r2SCAN predicts that Ag₂In (Cmcm, no. 63) has a stiffness matrix element C44 of 27.5 GPa, a stiffness matrix element C55 of 32.5 GPa and a stiffness matrix element C66 of 20.9 GPa. r2SCAN gives Ti₂Sn₃ (Cmce, no. 64) a volume per atom of 20.9 A^3/atom. As measured, Sr2InSbO6 (P21/c) has a band gap of 4.2 eV (powder, diffuse reflectance). GW (G0W0@r2SCAN) predicts that Sr2InSbO6 (P21/c) has a theoretical bandgap energy of 4.13 eV. r2SCAN gives Ca2Pb (Pnma) a NN Ca–Pb separation of 3.16 Å. HSE06 gives NaHoSiO₄ (Pnma, no. 62) (remark: 4f levels left out) a theoretical minimum direct band gap of 6.23 eV. r2SCAN predicts that BaMg₆Ge₂ (P4/mmm, no. 123) has a bare plasma frequency ωpl of 4.50 eV, a root mean square (RMS) electron velocity on the Fermi surface of 8.58 ×10⁵ m/s, a figure of merit ρ0λ of 21.5 ×10⁻¹⁶ Ω m², a minimum plasma energy ħω_p of 4.24 eV, a largest principal plasma frequency of 4.98 eV and a ρ0λ along the best axis of 19.0 ×10⁻¹⁶ Ω m². r2SCAN predicts that CrMn₄Ru (C2, no. 5) has a number of 3d electrons per chromium atom in filled states of 5.0, a normalized first moment of the occupied Cr 3d projected density of states about EF of -2.05 eV, a number of 3d electrons per manganese atom in filled states of 5.6, a normalized first moment of the occupied Mn 3d projected density of states about EF of -3.17 eV, a number of 4d electrons per ruthenium atom in filled states of 7.6 and a normalized first moment of the occupied Ru 4d projected density of states about EF of -2.15 eV. r2SCAN gives La₂HfIr₄Ge₃ (P-4m2, no. 115) a Fermi-level DOS projected onto La 5d orbitals (per eV per La atom) of 0.49, a Fermi-level DOS projected onto La 4f orbitals (per eV per La atom) of 0.081, a Fermi-level DOS projected onto Hf 5d orbitals (per eV per Hf atom) of 0.50, a Fermi-level DOS projected onto Ir 5d orbitals (per eV per Ir atom) of 0.28, a Fermi-level DOS projected onto Ge 4s orbitals (per eV per Ge atom) of 0.031 and a Fermi-level DOS projected onto Ge 4p orbitals (per eV per Ge atom) of 0.29. r2SCAN gives MnNiIrAl (F-43m, no. 216) an ε2^inter(0.5 eV) of 41, an ε2^inter(0.75 eV) of 30, an ε2^inter(1 eV) of 16, an ε2^inter(1.25 eV) of 15, an ε2^inter(1.5 eV) of 20 and an ε2^inter(2 eV) of 20. r2SCAN gives TiFeCo₂ (P4/mmm, no. 123) a small-sphere absorption in water over the 400–700 nm range of 9.0 μm²/μm³ and a small-sphere absorption in water over the 700–1350 nm range of 4.1 μm²/μm³. r2SCAN predicts that AcB₂O₄Br (P-1, no. 2) has an electron effective mass of 1.50 mₑ. HSE06 predicts that ordered NaIn₁.₅Ga₀.₅Br₃ (C2/m, no. 12) has a theoretical minimum direct band gap of 2.20 eV and a theoretical Eg (with SOC) of 2.11 eV. r2SCAN gives La₂Rh₃CuSn₄ (P-4m2, no. 115) a volume per atom of 21.9 A^3/atom. r2SCAN predicts that YTaCo2 (P4/mmm) has a magnitude of the Co spin magnetic moment with spin-orbit coupling of 1.48 Bohr magnetons. r2SCAN gives TaNiPt4 (Cmmm) a stiffness matrix element C11 of 346 GPa, a stiffness matrix element C12 of 203 GPa, a stiffness matrix element C13 of 225 GPa, a stiffness matrix element C22 of 368 GPa, a stiffness matrix element C23 of 199 GPa and a stiffness matrix element C33 of 346 GPa. r2SCAN predicts that ordered Rb₀.₅K₀.₅N₃ (I422, no. 97) has an electron effective mass of 1.20 mₑ.